First-principles data

Formula  Space group  Case  Functional  Remark  Computed band-gap energy [eV]  experiment
cubic Ta3HfC4  P-43m, no. 215  -  MS2  -  0.0  -
trigonal AlGa2BAs4(11-20)  P3m1, no. 156  film 9.6 angstroms in thickness  PBE+D3(BJ)  -  0.9  -
rhombohedral GeSb2Se4  R3m, no. 160  2D sheet, layer count 1  WC  doubtful: the gap is so narrow that the bands may be crossed or inverted  0.0  -
monoclinic SnIn2SiO7  Cm, no. 8  -  DFT-PBE  -  2.1  -
rhombohedral SbAsI6  R3, no. 146  2D sheet, layer count 1  PBE+D3(BJ)  -  2.1  -
3C-SiC  F-43m, no. 216  -  rSCAN  -  1.8  band gap = 2.3 eV (3C, indirect)
WMoO6  Pmc21  sheet, 2 layers  r2SCAN+rVV10  -  1.0  -
NiRhCuAl  Pmm2  (110) surface, 8.6 Å film  DFT-r2SCAN  -  0.0  -
Ba2OS  P3m1  -  HSE06@PBE  -  3.4  -
SiO2  Pna21  (010) surface, 14.2 Å film  HSEsol  -  5.4  bulk SiO2 (P3221): optical gap = 9.65 eV (low-loss EELS onset)
L12 Pt3Mn  Pm-3m, no. 221  -  LDA (VWN)  -  0.0  -
NbS2  R-3m  -  DFT (LDA)  -  0.0  NbS2 (2H, P63/mmc): band gap = 0 eV (a metal, no gap)
orthorhombic ReMo2(100)  Fmmm, no. 69  film 6.2 angstroms in thickness  DFT-PBEsol  -  0.0  bulk ReMo2 (phase not stated): band gap = 0 eV (a metal, no gap)
hexagonal CdTe(11-20)  -  film 6.9 angstroms in thickness  DFT (LDA)  -  1.9  CdTe (P63mc): band gap = 1.47 eV (film, UV-Vis absorption)
chalcopyrite AlCuS2  I-42d, no. 122  -  r2SCAN+D3(BJ)  -  2.1  band gap = 3.49 eV (chalcopyrite, 300 K, direct, electroreflectance)
α-HAlO2  -  -  PBE0@PBE  -  8.6  -